First-principles data

When orthorhombic Cl2 Cs2 F3 Zn1 (#65) is calculated with HSE06, the volume is 24 Å³/atom. When BaSi2 (P6/mmm) (-1% uniaxial strain along [11-20]) is calculated with HSE06, the lowest optical phonon at the zone centre (negative if imaginary) is -117.3 cm⁻¹. We ran LDA on cubic Al1 Li1 Mo1 Os1 (#216) and found that its density of states within about 0.2 eV of the Fermi level is 0.131 states/eV per atom. When Ti2TaSi3 (Pmmm) is calculated with r2SCAN (remark: doubtful), the Drude plasma energy (mean over directions) is 6.098 eV. When rhombohedral Al1 As3 B4 N2 (#160) is calculated with HSE06 (remark: doubtful), the computed smallest direct gap is 0.408 eV. When cubic Mo1 Ta1 W2 (#225) is calculated with HISS, the computed band gap is 0.0 eV. When monoclinic Cd2 Cs1 K1 Po2 S1 (#8) is calculated with HSE06, the lowest optical phonon at the zone centre (negative if imaginary) is 37.74 cm⁻¹. When tetragonal ordered Sn0.5Si0.5Se2 (#82) is calculated with PBEsol (remark: doubtful), the lattice thermal conductivity along the c axis at 300 K is 2.131 W/(m K). We ran r2SCAN on trigonal C2 Hf1 Nb2 Ta1 (#156) (lattice fixed to that of TiTaNb2C2) and found that its resistivity times mean free path, ρλ (along c) is 16.27 10⁻¹⁶ Ω m². We ran r²SCAN+D3(BJ) on NaCl-type copper monoxide and found that its density of states within about 0.4 eV of the Fermi level is 0.714 states/eV per atom and its highest zone-centre vibration of the computed cell is 464.0 cm⁻¹. Experimentally, unstrained BP (zinc blende, F-43m) has a highest zone-centre phonon of 794 cm⁻¹ (300 K, Raman scattering). When zinc-blende BP (F-43m) (+1% uniaxial strain along [110]) is calculated with r2SCAN (remark: without LO-TO splitting), the highest zone-center phonon frequency is 818 cm-1. We ran HSE06+D3 on monoclinic F3 I1 Zn2 (#8) and found that its density is 3.664 g/cm³, its mean distance to the nearest neighbour is 2.051 Å, its lattice constant a is 11.58 Å, its lattice constant b is 5.881 Å, its lattice constant c is 4.431 Å and its β of the conventional cell is 109.1 °. When trigonal Ag2 Fr1 K1 Te2 (#164) is calculated with r²SCANh, the computed band gap is 1.4 eV. When triclinic F2 H3 (#1) (pressure: 4.5 GPa) is calculated with HSE06+D3(BJ), the volume is 8 Å³/atom. When hexagonal Ba1 H1 I1 S1 (#186) is calculated with PET-OMAD-S (machine-learned potential) (remark: without LO-TO splitting), the highest zone-center phonon frequency is 2590 cm-1. We ran r2SCAN on orthorhombic zirconium(IV) molybdate (#31) (+2% strain along the [001] axis, no transverse cell relaxation) and found that its energy relative to the unstrained cell is 2.285 meV/atom and its uniaxial stress, positive in tension is 1.871 GPa.